| Compound | Space group | Case | Theory | Result | experimental value |
|---|---|---|---|---|---|
| Sc₂CuS | - | (110)-oriented film, ~10 Å thick, indexed on the ordered crystal's axes | BEEF-vdW | mean density of states in a window of roughly ±0.2 eV centred on E_F 0.792 states/eV per atom | - |
| BaMgH4 | Cmcm | (110) surface, 11.8 Å film | r²SCAN | ionisation energy 3.5 eV | - |
| tetragonal SrTiO3 | I4/mcm | Ir substituting for Sr, 1 in 8 | HSE06 | calculated largest eigenvalue gap in the neighborhood of the Fermi level 2.425 eV; calculated E_LUMO − E_HOMO 2.425 eV; M_tot per cell 3 μ_B; largest on-site spin moment 2.222 μ_B | undoped SrTiO3 (perovskite, I4/mcm): band gap 3.26 eV (single crystal, 3 K, optical absorption) |
| monoclinic Sr₂CaPbS₄ | P2/m | neutral calcium antisite on the strontium site (Ca_Sr) (site 1 of 2), 32-atom supercell, referenced to the pure elements | PET-MAD-S 1.6 (machine-learned potential) | formation enthalpy 0.0 eV | - |
| TiAuZn₂ | - | (110)-oriented film, about 9 Å thick, with silver in place of the outermost zinc | HSEsol | magnetization M 0.1 μ_B/atom | - |
| (100) tetragonal HfCu₄Zn₄ surface | I4/mmm | film thickness 12.6 Å | vdW-DF2 | mean density of states in a window of roughly ±0.2 eV centred on E_F 0.406 states/eV per atom | - |
| (100) orthorhombic Zn₂AlNO₂ surface | Cmc2₁ | film thickness 14.2 Å | HSE06 | γ_surf 0.8 J m⁻² | - |
| AuCu | Pmma | neutral Au vacancy, 32-atom cell | HSEsol | mean density of states in a window of roughly ±0.4 eV centred on E_F 0.224 states/eV per atom | - |